## monoclinic Tl2Ti2AsPSe10 (Cm), sheet, 1 layer
r2SCAN+rVV10 results
CBM depth below vacuum: 4.79 eV

## (010)-oriented orthorhombic BaCa2F6 surface (Immm), 8.7 Å film
PBE results
CBM depth below vacuum: 2.06 eV

## CoCu (P-6m2), (11-20) surface, 8.6 Å film
PW91 results
remark: doubtful: it includes the strain energy of another functional's geometry
surface energy σ: 1.89 J/m^2

## hexagonal ordered AlS0.5Se0.5 (P-6m2)
LDA+SOC results
electron effective mass m*: 0.48 m_e

## rock-salt HfC (Fm-3m), (001) surface, 7.0 Å film
PBE results
mean density of states in a window of roughly ±0.2 eV centred on E_F: 0.161 states/eV per atom

## tetragonal NiIr (P4/mmm)
rSCAN results
V/N: 12.4 Å^3/atom

## trigonal Al6As5P (P31m)
PBE results
m_h* (harmonic average over directions): 0.300 m_e
Voigt–Reuss–Hill shear modulus: 39.68 GPa
VRH-averaged elastic modulus E: 100.0 GPa
Γ-point frequency of the computational cell's topmost phonon branch: 396.1 cm⁻¹
ΔH_mix relative to AlP (P63mc) and AlAs (P63mc): 2.244 meV per atom

## B2 ScAg (Pm-3m), magnesium dopant on a silver site (MgAg), 1 in 16
PBEsol results
mean density of states in a window of roughly ±0.4 eV centred on E_F: 1.046 states/eV per atom

## (110)-oriented chalcopyrite In0.5Ga0.5P surface (I-42d), 6.0 Å film
PBEsol results
computed band gap E_g: 0.53 eV
measured: bulk In0.5Ga0.5P (alloy, F-43m): band gap = 1.9 eV (295 K)

## BiSbSeTe2, neutral vacancy on the tellurium sublattice (VTe) (next to 2 Bi and 1 Sb) in a sheet, 20-atom cell
PBEsol results
remark: doubtful
CBM depth below vacuum: 4.24 eV

## Mg2ZnO3 (Immm), (001) surface, 9.1 Å film
PW91 results
ionisation energy: 4.10 eV

## WSTe (P-6m2), As substituting for S, 1 in 8
SevenNet-l3i5 (machine-learned potential) results
remark: doubtful: it includes the strain energy of another functional's geometry
energy of substitution: 1.32 eV

## CdAs, (010) film, about 8 Å thick, with P for the outermost As
PBEsol results
ionisation energy: 4.75 eV

## monoclinic NiPt3GeSi3 (Pm)
PBE results
mean density of states in a window of roughly ±0.4 eV centred on E_F: 0.286 states/eV per atom
ΔH_mix relative to Ni4GeSi3 (Pm) and Pt4GeSi3 (Pm): -0.933 meV per atom

## orthorhombic Be3CdO4 (Amm2)
PBEsol results
a: 2.804 Å
length of lattice vector b: 6.908 Å
c: 7.746 Å
density ρ: 4.503 g/cm^3
average nearest-neighbor distance: 1.672 Å
Cd–neighbour distance averaged over the 4 closest atoms: 2.107 Å

## InAlP2 (Cm)
PBEsol results
computed band gap E_g: 1.53 eV
measured: In0.5Al0.5P (zincblende random alloy, F-43m): smallest direct gap = 2.6 eV (film, low-temperature optical absorption)